triclinic Cu2CdSnS3Se (P1, No. 1) | r2SCAN | V/N 22 Å^3/atom
cubic MoO2 (molybdenum oxide) (Pa-3, No. 205), at the lattice parameters of RuO2 | r2SCAN | single-crystal elastic constant C44 152.7 GPa | maximum local spin moment 1.851 μ_B | Poisson's ratio (Hill) 0.356 | longitudinal wave velocity of the polycrystalline aggregate 8.894 km/s | speed of sound (shear waves, polycrystal) 4.203 km/s | elastic Debye temperature θ_D 665.5 K
trigonal K2BaMnV2O8 (P-3m1, No. 164), under biaxial strain of -1% in the (11-20) plane | PBEsol | V/N 14 Å^3/atom [measured: unstrained K2BaMnV2O8 (P-3m1): volume 15.02 Å³/atom (293 K, diffraction)]
orthorhombic TiCo2B4 (titanium cobalt boride) (Immm, No. 71) | PET-OMat-S (machine-learned potential) | heat of formation -0.6 eV/atom
trigonal BaTlO6I (P312, No. 149) | PBEsol | V/N 17 Å^3/atom
InCo4NiSe8 (F-43m) | optB88-vdW | calculated band gap 0.0 eV
vacancy-ordered double perovskite Rb2SeBr6, -1.2% [111] uniaxial strain | PBEsol (remark: doubtful) | orientationally averaged effective hole mass (harmonic average) 0.980 mₑ
cubic AsTe (Fm-3m, No. 225), +0.5% [001] uniaxial strain | OFR2 | V/N 25 Å^3/atom
trigonal CsCaSbCl6 (P312, No. 149) | LDA (remark: doubtful: it relaxed to a cell whose proportions differ from the given one's by over 8%) | heat of formation -2.0 eV/atom
cubic intermetallic MnCu4In (F-43m, No. 216), ↑↑↓↓ spin order | r2SCAN | calculated band gap 0.0 eV
trigonal In3Al2BP6 (P3m1, No. 156) | WC (remark: doubtful: it includes the strain energy of another functional's geometry) | heat of formation -0.2 eV/atom
tetragonal LaCuCoP2 (lanthanum copper cobalt phosphide) (I-4m2, No. 119) | mBEEF (remark: doubtful: it relaxed to a cell whose proportions differ from the given one's by over 8%) | D(E) averaged from about 0.2 eV below to about 0.2 eV above E_F 0.604 states/eV per atom